Computed values

Calculations on Ba2GeBi5 (I4mm, #107) with r2SCAN+rVV10 yield a CIELAB lightness L* of 82, a CIELAB a* (+ red, − green) of -3, a CIELAB yellow-blue coordinate b* of 3 and a chroma in the CIE L*a*b* colour space of 4.
Calculations on SrScPd2Al (I-4m2) with r2SCAN yield a heat of formation of -0.73 eV per atom.
Calculations on Rb2Y2NpS6 (C2/m, #12) with r2SCAN+rVV10 yield an electron mass parallel to the b-axis of 2.1 mₑ and an electron effective mass along a of 5.6 mₑ.
With r2SCAN+U, we obtain for La2CoMnO6 (C2/m, #12) a DOS effective mass md* of the conduction band of 0.95 mₑ, a NC (300 K) of 2.3e+19 cm⁻³, an energy separation to the next conduction band of the same spin of 1.32 eV, an energy offset to the CBM of the other spin channel of 0.74 eV, an effective mass of a hole (m*h) of 0.67 mₑ and a hole DOS effective mass of 0.78 mₑ.
Calculations on C7H7N3O2 (Pc) with r2SCAN+rVV10 yield an atomic volume of 9.1 Å³ per atom. In experiments on it, the volume is 9.57 Å³/atom (120 K, diffraction).
Calculations on NaCd2GaTe4 (I-42m, #121) with r2SCAN with spin–orbit coupling yield a spin-orbit splitting energy Δ0 of the valence band of 0.84 eV, a spin-splitting energy ΔE (VB) of 4 meV, a k-linear spin-splitting coefficient of the valence band of 0.22 eV Å and a conduction-band spin splitting of 0.00 meV.
Calculations on Y5Pt2Au2 (Cmce, #64) with r2SCAN yield an interband contribution to ε2 at 3 eV of 7.2 and an interband contribution to ε2 at 5 eV of 7.0.
With r2SCAN, we obtain for La5RuSi2 (Pbam, #55) a single-crystal elastic constant C11 of 68.1 GPa, a single-crystal elastic constant C12 of 37.6 GPa, a single-crystal elastic constant C13 of 36.0 GPa, a single-crystal elastic constant C22 of 88.8 GPa, a single-crystal elastic constant C23 of 44.0 GPa and a single-crystal elastic constant C33 of 97.1 GPa.
Calculations on Ca2Au4Ga3Sb (P-4m2) with r2SCAN yield an unscreened free-electron (Drude) plasma energy of 5.31 eV, a minimum unscreened plasma energy over polarizations of 3.96 eV, a lowest plasmon frequency of 12.31 eV, a plasmonic quality factor −ε1/ε2 at 633 nm of 0.62, an opaque-surface solar absorptance α_sol of 33 % and a light transmittance τv of a 10 nm layer of 33 %.
With r2SCAN, we obtain for LiBaLaTeO6 (F-43m) a n(Te 5s) per atom summed over filled states of 0.7, a Te 5s-band center vs. VBM (occupied states) of -8.67 eV, a n(Te 5p) per atom summed over filled states of 1.2, a Te 5p-band center vs. VBM (occupied states) of -4.85 eV, a n(O 2p) per atom summed over filled states of 5.1 and an O 2p-band center vs. VBM (occupied states) of -1.90 eV.
With r2SCAN, we obtain for Ta4C3 (C2/m, #12) an interband contribution to ε2 at 0.5 eV of 50, an interband contribution to ε2 at 0.75 eV of 44, an interband contribution to ε2 at 1 eV of 29, an interband contribution to ε2 at 1.25 eV of 26, an interband contribution to ε2 at 1.5 eV of 23 and an interband contribution to ε2 at 2 eV of 22.
With r2SCAN+rVV10 shifted to the HSE06 gap, we obtain for HfSeS (P2_1/m, #11) a static refractive index n(0) of 2.94, an electronic part of the relative permittivity (εel) of 8.64, a refractive index at 589 nm of 3.56, a birefringence in the long-wavelength limit of 0.453, a birefringence at 589 nm of 0.769 and an energy at which direct absorption first reaches 1 per micrometre of 2.33 eV. In experiments on HfSeS (CdI2 type, P-3m1), the electronic permittivity is 9.8 (in the basal plane, 298 K, infrared reflectance).